zinc-blende AlAs [F-43m] was studied in r2SCAN+rVV10, where its atomic volume equals 23 A^3/atom. As measured, it has a volume of 22.67 Å³/atom (diffraction).
cubic Sr₄Ir₆O₁₉ [I23] was studied in r2SCAN, where its atomic volume equals 14 A^3/atom.
Within r2SCAN+rVV10, monoclinic PbTi₂O₆ [C2/m] is found to have an atomic volume of 12 A^3/atom.
tetragonal HfCd₈Zn₇Si₁₆P₃₂ [I-4] was studied in r2SCAN, where its atomic volume equals 20 A^3/atom.